Formula	Space group	Case	Method	Cell volume per atom [Å³ per atom]	expt.
BaZr2O5	C2/m	-	SevenNet-0+D3(BJ) (machine-learned potential)	15.5	-
GdAg2Si2	I4/mmm	-	PET-OMat-S (machine-learned potential)	18.8	-
Sb2S3	R-3m	(0001) in-plane biaxial strain of +0.75%	DFT (LDA)	23.1	unstrained Sb2S3 (Pnma): volume = 24.30 Å³/atom (diffraction)
WMoIrO9	P4mm	-	SevenNet-0 (machine-learned potential)	14.2	-
SnPtTe4	C2/m	-	PBE+D3(BJ)	27.2	-
Cd4Se3Te	P3m1	-	SevenNet-0 (machine-learned potential)	31.5	-
Ti3Sn	Cmcm	uniaxial strain ε = +2% along [010]	DFT (LDA)	17.1	-
Ge2Sb2Se2Te3	Cm	uniaxial strain ε = +1% along [100]	DFT (r2SCAN)	30.7	-
MoCrSb4	P2	-3% biaxial strain in the (010) plane	PET-OMat-S (machine-learned potential)	22.8	-
SiC	Pmma	-	optB88-vdW	10.9	SiC (51-layer polytype, R3m): volume = 10.34 Å³/atom (diffraction)
InAl2P3	P3m1	pressure: 2 GPa	GFN1-xTB (tight binding)	22.5	-
NaCl-type SnSe	-	-	DFT (PBE)	28.3	volume = 27.27 Å³/atom (diffraction)